{"compound": "Ta₈Zn", "space_group": "I4/mmm, tetragonal", "method": "PBEsol", "density of states within about 0.2 eV of the Fermi level [states/eV per atom]": 0.948}
{"compound": "9R-SZn", "space_group": "R3m, rhombohedral", "measured": "SZn (phase not stated): band gap 3.7 eV (bulk)", "method": "HSE06", "theoretical band gap [eV]": 3.36}
{"compound": "HfZr2Zn3", "space_group": "I4/mmm", "system": "I4/mmm order with 56% unlike pairs", "method": "optPBE-vdW", "density of states within about 0.4 eV of the Fermi level [states/eV per atom]": 0.502}
{"compound": "KIrSe2", "space_group": "R-3m", "method": "MACE-MPA-0 (machine-learned potential)", "elastic constant C44 [GPa]": 23.52, "Poisson's ratio (Hill average)": 0.287, "longitudinal speed of sound in a polycrystal [km/s]": 3.853, "transverse speed of sound in a polycrystal [km/s]": 2.105, "elastic Debye temperature [K]": 244.2}
{"compound": "Al₅AsGaN₅", "space_group": "P1, triclinic", "method": "PBEsol", "hole mass (harmonic mean over directions) [m_e]": 0.726, "shear modulus (Hill average) [GPa]": 89.10, "Young's modulus (Hill average) [GPa]": 225.5, "Poisson's ratio (Hill average)": 0.266, "Vickers hardness (empirical estimate) [GPa]": 13.45}
{"compound": "MoPd₇", "space_group": "P-6m2, hexagonal", "method": "EAM (force field)", "volume [Å³/atom]": 15.2}
{"compound": "GaRh", "space_group": "P2₁3, cubic", "measured": "GaRh (Pm-3m): formation enthalpy -146.4 kJ/mol, or -0.7587 eV/atom (powder, high-temperature direct synthesis calorimetry)", "method": "LDA", "remark": "doubtful: it includes the strain energy of another functional's geometry", "formation energy [eV/atom]": -0.65}
{"compound": "IrSr₃", "space_group": "P6₃22, hexagonal", "method": "MACE-MPA-0 (machine-learned potential)", "shear modulus (Hill average) [GPa]": 11.39, "Young's modulus (Hill average) [GPa]": 29.44, "elastic constant C11 [GPa]": 36.05, "elastic constant C12 [GPa]": 15.91, "elastic constant C13 [GPa]": 17.39, "elastic constant C33 [GPa]": 39.46}
{"compound": "Al₆CaPt₂Sr", "space_group": "Amm2, orthorhombic", "method": "LDA", "density of states within about 0.2 eV of the Fermi level [states/eV per atom]": 0.441}
{"compound": "K4Li2AlGaP4", "space_group": "I222", "method": "HSE06", "theoretical band gap [eV]": 2.46}
{"compound": "InCuS2", "space_group": "R-3m", "measured": "InCuS2 (I-42d): formation enthalpy -222 kJ/mol (give or take 0.034, from 902 to 1,110 K, by Knudsen-cell mass spectrometry)", "method": "HSE06", "formation energy [eV/atom]": -0.53}
{"compound": "NbIr2Co", "space_group": "P4/mmm", "method": "HSE06", "density of states within about 0.2 eV of the Fermi level [states/eV per atom]": 0.283, "mean Fermi velocity [10⁵ m/s]": 6.425, "shear modulus (Hill average) [GPa]": 202.7, "Young's modulus (Hill average) [GPa]": 501.9, "elastic constant C11 [GPa]": 531.9, "elastic constant C12 [GPa]": 195.7}
{"compound": "Fe₃Ni₂Pt", "space_group": "Cmmm, orthorhombic", "method": "PBEsol", "net magnetic moment [μB/atom]": 1.60}
{"compound": "Ba₂HIO", "space_group": "P-1, triclinic", "system": "P-1 chemical order, 57% hetero-pairs", "method": "PBEsol", "remark": "doubtful: it relaxed to a cell whose proportions differ from the given one's by over 8%", "mean electron effective mass [m_e]": 1.44}
{"compound": "YFe2C2", "space_group": "I4/mmm", "method": "PBEsol+DMFT", "theoretical band gap [eV]": 0.00}
{"compound": "Mg2Cd5Te7", "space_group": "R3m", "system": "+2.25% biaxial strain in the (0001) plane, other dimensions held", "method": "HSE06", "mean distance to the nearest neighbour [Å]": 2.856, "shortest distance from Cd to its first shell of neighbours [Å]": 2.868, "longest distance from Cd to its first shell of neighbours [Å]": 2.884}
{"compound": "Ga₂MgTe₄", "space_group": "P-42m, tetragonal", "method": "HSE06", "theoretical smallest direct gap [eV]": 1.448, "median energy of the optical transitions [eV]": 5.026}
{"compound": "Hg₃Mg₂SeTe₄", "space_group": "Immm, orthorhombic", "method": "PET-OMat-S (machine-learned potential)", "lowest optical phonon at the zone centre (negative if imaginary) [cm⁻¹]": -35.66}
{"compound": "Al₃Au₅", "space_group": "P4/mmm, tetragonal", "method": "HSE06", "theoretical band gap [eV]": 0.00}
{"compound": "AlMgTe₄Tl", "space_group": "I-4, tetragonal", "method": "HSE06", "mean electron effective mass [m_e]": 0.35}
{"compound": "HgK₂SSe₃Si", "space_group": "Cm, monoclinic", "method": "HSE06", "mean distance from the K site to its 4 nearest neighbours [Å]": 3.242}
{"compound": "Bi₄S₃", "space_group": "R-3m, rhombohedral", "method": "LAK", "density of states within about 0.4 eV of the Fermi level [states/eV per atom]": 0.134}
{"compound": "cubic perovskite F₃KNi", "system": "(001)-plane biaxial strain: +1.5%", "method": "SevenNet-l3i5 (machine-learned potential)", "volume [Å³/atom]": 13.8}
{"compound": "Sn5S2Se2Te", "space_group": "R3m", "system": "at 1 GPa", "method": "MS0", "remark": "doubtful: the cell may not be fully relaxed", "theoretical band gap [eV]": 0.00}